Calculated properties

| compound | symmetry | case | method | result | lab value |
|---|---|---|---|---|---|
| Ir2Cu | Fm-3m | at 20 GPa | PW91 | average DOS within approximately ±0.2 eV of the Fermi level 1.397 states/eV per atom; mean carrier speed at the Fermi energy 3.697 10⁵ m/s | - |
| Li2TiTeO6 | R3 | - | r2SCAN | calculated band gap 2.94 eV | Li2TiTeO6 (Pnn2): band gap = 3.67 eV |